DFT results

crystal & space group & case & method & remark & result & lab value \\
\hline
stannite Cu2ZnGeS4 & I-42m & uniaxial [001] strain of +3% & r²SCAN & - & strong-absorption edge at α = 10 × 10⁴ cm⁻¹ 1.924 eV; optical reflectance for 589 nm light 26.85 %; optical constant n at 589 nm 3.027; extinction coefficient at 589 nm 0.579; optical constant n at 193 nm 2.528; extinction coefficient at 193 nm 1.522 & unstrained Cu2ZnGeS4 (I-4): refractive index 2.65 (at 886 nm, variable-angle spectroscopic ellipsometry) \\
HfGeO4 & Cmmm & - & r²SCANh & - & strong-absorption edge at α = 10 × 10⁴ cm⁻¹ 6.467 eV; optical reflectance for 589 nm light 11.26 %; optical constant n at 589 nm 2.010; extinction coefficient at 589 nm 0.000; optical constant n at 193 nm 2.525; extinction coefficient at 193 nm 0.142 & - \\
In3PAsSb & Pm & -3.6% uniaxial strain along [100] & B1WC & doubtful & strong-absorption edge at α = 10 × 10⁴ cm⁻¹ 1.933 eV; optical reflectance for 589 nm light 36.66 %; optical constant n at 589 nm 3.942; extinction coefficient at 589 nm 0.686; optical constant n at 193 nm 1.206; extinction coefficient at 193 nm 2.502 & - \\
CaH2 & P42/mnm & - & LDA & - & strong-absorption edge at α = 10 × 10⁴ cm⁻¹ 3.503 eV; optical reflectance for 589 nm light 12.75 %; optical constant n at 589 nm 2.111; extinction coefficient at 589 nm 0.000; optical constant n at 193 nm 1.599; extinction coefficient at 193 nm 0.938 & - \\
GaCl3 & P-1 & - & DSH & - & strong-absorption edge at α = 10 × 10⁴ cm⁻¹ 8.120 eV; optical reflectance for 589 nm light 5.488 %; optical constant n at 589 nm 1.612; extinction coefficient at 589 nm 0.000; optical constant n at 193 nm 1.783; extinction coefficient at 193 nm 0.000 & - \\
H4NiO2F2 & C2/m & - & r²SCAN+rVV10 & - & strong-absorption edge at α = 10 × 10⁴ cm⁻¹ 6.448 eV; optical reflectance for 589 nm light 4.803 %; optical constant n at 589 nm 1.561; extinction coefficient at 589 nm 0.000; optical constant n at 193 nm 1.897; extinction coefficient at 193 nm 0.136 & - \\
AgGaSe2 & P42/m & - & r²SCAN & - & strong-absorption edge at α = 10 × 10⁴ cm⁻¹ 3.299 eV; optical reflectance for 589 nm light 17.83 %; optical constant n at 589 nm 2.462; extinction coefficient at 589 nm 0.000; optical constant n at 193 nm 1.997; extinction coefficient at 193 nm 1.880 & AgGaSe2 (chalcopyrite, I-42d): refractive index 2.6 (mid-infrared) \\
Fr3KBrCl3 & Amm2 & - & DD-r²SCANH & - & strong-absorption edge at α = 10 × 10⁴ cm⁻¹ 8.044 eV; optical reflectance for 589 nm light 4.403 %; optical constant n at 589 nm 1.531; extinction coefficient at 589 nm 0.000; optical constant n at 193 nm 1.685; extinction coefficient at 193 nm 0.000 & - \\
AgInS2O8 & C2/m & - & revTPSS & - & strong-absorption edge at α = 10 × 10⁴ cm⁻¹ 5.477 eV; optical reflectance for 589 nm light 7.691 %; optical constant n at 589 nm 1.768; extinction coefficient at 589 nm 0.000; optical constant n at 193 nm 1.996; extinction coefficient at 193 nm 0.304 & - \\
tetragonal YNbO4 & I41/a & - & GGA-PBEsol & - & strong-absorption edge at α = 10 × 10⁴ cm⁻¹ 4.269 eV; optical reflectance for 589 nm light 16.90 %; optical constant n at 589 nm 2.396; extinction coefficient at 589 nm 0.000; optical constant n at 193 nm 2.607; extinction coefficient at 193 nm 1.002 & - \\
BaBi2S4 & Cmcm & at the lattice parameters of SrBi2S4 & GGA-PBEsol & - & strong-absorption edge at α = 10 × 10⁴ cm⁻¹ 1.918 eV; optical reflectance for 589 nm light 42.68 %; optical constant n at 589 nm 4.598; optical constant n at 193 nm 1.513; extinction coefficient at 193 nm 1.789 & - \\
CaBi2ZrO6 & R3 & - & HSE & - & strong-absorption edge at α = 10 × 10⁴ cm⁻¹ 4.444 eV; optical reflectance for 589 nm light 15.36 %; optical constant n at 589 nm 2.289; extinction coefficient at 589 nm 0.000; optical constant n at 193 nm 2.576; extinction coefficient at 193 nm 1.636 & - \\
Pb5Sn2S7 & C2/m & at 2 GPa & HSE & - & strong-absorption edge at α = 10 × 10⁴ cm⁻¹ 1.539 eV; optical reflectance for 589 nm light 44.40 %; optical constant n at 589 nm 4.586; extinction coefficient at 589 nm 1.339; optical constant n at 193 nm 0.920; extinction coefficient at 193 nm 1.918 & - \\
Ag2HgSiS4 & Pmn21 & -3% (001) biaxial strain & GGA-PBEsol & - & strong-absorption edge at α = 10 × 10⁴ cm⁻¹ 2.149 eV; optical reflectance for 589 nm light 28.56 %; optical constant n at 589 nm 3.230; extinction coefficient at 589 nm 0.439; optical constant n at 193 nm 2.015; extinction coefficient at 193 nm 1.714 & - \\
Ba3PSb & Pmmn & - & DD-r²SCANH & - & strong-absorption edge at α = 10 × 10⁴ cm⁻¹ 2.137 eV; optical reflectance for 589 nm light 32.88 %; optical constant n at 589 nm 3.631; extinction coefficient at 589 nm 0.439; optical constant n at 193 nm 1.305; extinction coefficient at 193 nm 1.778 & - \\
alpha-BaCu2Se2 & - & -1.5% (001) biaxial strain & M06-HF & - & strong-absorption edge at α = 10 × 10⁴ cm⁻¹ 7.269 eV; optical reflectance for 589 nm light 13.66 %; optical constant n at 589 nm 2.173; extinction coefficient at 589 nm 0.000; optical constant n at 193 nm 2.618; extinction coefficient at 193 nm 0.000 & - \\